Q: What does PET-OMAD-S (machine-learned potential) give for Li2Sn3SiTe6 (C2/m)?
A: The volume is 26.4 Å³/atom.

Task: estimate the DFT-PBEsol result for W2Ir4CuNi (P4/nmm, no. 129) (under biaxial strain of -1.5% in the (001) plane).
Answer: volume 13.5 Å³/atom

Q: What does DFT-r2SCAN give for Au3Cu2 (R-3m, no. 166)?
A: The volume is 15.5 Å³/atom.

Task: estimate the DFT-r2SCAN result for In3Se3S (R-3m).
Answer: volume 26.8 Å³/atom

Task: estimate the SevenNet-l3i5 (machine-learned potential) result for LuZnGe (P63/mmc, no. 194).
Answer: volume 19.4 Å³/atom

Q: What does PET-OMat-S (machine-learned potential) give for Na2CrO4 (R-3, no. 148) (under biaxial strain of -1% in the (0001) plane)?
A: The volume is 16.1 Å³/atom.
Measurements on unstrained Na2CrO4 (Cmcm) find a volume of 13.84 Å³/atom (diffraction).

Task: estimate the rVV10 result for C2H6N4Se2 (P21/c, no. 14) (under biaxial strain of +1.5% in the (001) plane).
Answer: volume 11.5 Å³/atom

Task: estimate the SCAN result for Sn2ZrPbO6 (P4mm) (at 7.5 GPa).
Answer: volume 13.4 Å³/atom

Task: estimate the DFT-r2SCAN result for GdAgOTe (P4/nmm).
Answer: volume 20.8 Å³/atom

Q: What does GFN1-xTB (tight binding) give for B8 AlP (under biaxial strain of -1.5% in the (11-20) plane)?
A: The volume is 17.3 Å³/atom.

Q: What does rev-vdW-DF2 give for simple cubic Bi?
A: The volume is 35.9 Å³/atom.
When Bi (R-3m) is measured, the volume is 35.38 Å³/atom (diffraction).

Task: estimate the DFT-PBEsol result for CrPb4S2Te3 (I4mm, no. 107).
Answer: volume 28.6 Å³/atom

Task: estimate the DFT-PBEsol result for NaSrCoH6 (F-43m).
Answer: volume 10.3 Å³/atom

Q: What does SevenNet-0+D3(BJ) (machine-learned potential) give for Hf2N2Se (P63/mmc, no. 194)?
A: The volume is 14.8 Å³/atom.

Task: estimate the DFT-PBEsol result for NpI3 (P63/m, no. 176).
Answer: volume 35.8 Å³/atom

Q: What does BEEF-vdW give for Ru2Al3 (I4/mmm, no. 139) (pressure: 2.5 GPa)?
A: The volume is 13.7 Å³/atom.

Task: estimate the DFT-PBEsol result for Bi6O8S (R-3, no. 148) (pressure: 2.5 GPa).
Answer: volume 16.5 Å³/atom

Q: What does DFT-PBEsol give for Ba2NiPtRu2Ge4 (P-4m2, no. 115)?
A: The volume is 20.4 Å³/atom.

Q: What does DFT-PBEsol give for Cu2CdGeS4 (P1, no. 1)?
A: The volume is 19.4 Å³/atom.
As measured, Cu2CdGeS4 (Pmn21) has a volume of 19.85 Å³/atom (diffraction).

Task: estimate the MACE-MPA-0 (machine-learned potential) result for MgMn2SSe2 (Imm2, no. 44) (remark: not the ground state).
Answer: volume 25.3 Å³/atom

Q: What does MACE-MPA-0 (machine-learned potential) give for La3Cu2Ge4 (C2/m) (-1.2% uniaxial strain along [100])?
A: The volume is 22.7 Å³/atom.

Task: estimate the SevenNet-0 (machine-learned potential) result for TiCo2IrSi5 (P3m1, no. 156) (under biaxial strain of -0.5% in the (0001) plane).
Answer: volume 14.1 Å³/atom

Q: What does MACE-MPA-0 (machine-learned potential) give for Ta4CoCu3Al4 (Amm2, no. 38) (pressure: 10 GPa)?
A: The volume is 13.7 Å³/atom.

Task: estimate the HSE06+D3 result for SeO2 (Pmc21, no. 26) (under biaxial strain of -0.75% in the (100) plane).
Answer: volume 14.6 Å³/atom
Experimentally, unstrained SeO2 (P42/mbc) has a volume of 14.75 Å³/atom (286 K, diffraction).

Task: estimate the HISS result for WTa5Al2 (P-4m2, no. 115).
Answer: volume 16.9 Å³/atom

Task: estimate the DFT-r2SCAN result for scheelite LuVO4 (under biaxial strain of -2.4% in the (110) plane).
Answer: volume 11.1 Å³/atom
Experimentally, unstrained LuVO4 (I41/amd) has a volume of 12.80 Å³/atom (298 K, diffraction).

Q: What does DFT-r2SCAN give for Cd4SSe2Te (I-42m)?
A: The volume is 29.4 Å³/atom.

Q: What does vdW-DF-cx give for ZrTeS4 (P2/m, no. 10)?
A: The volume is 23.1 Å³/atom.

Task: estimate the DFT-PBEsol result for Pb5S2Se2Te (C2/m, no. 12) (uniaxially strained by -0.75% along [010]).
Answer: volume 28.2 Å³/atom

Task: estimate the DFT-r2SCAN result for In7As3Bi4 (R3m).
Answer: volume 34.0 Å³/atom

Q: What does DFT-r2SCAN give for NiGaGe2O6 (R3, no. 146)?
A: The volume is 10.1 Å³/atom.

Q: What does SevenNet-0 (machine-learned potential) give for Pb5Mg2Se2Te5 (R3m, no. 160) (under biaxial strain of +0.5% in the (0001) plane)?
A: The volume is 31.2 Å³/atom.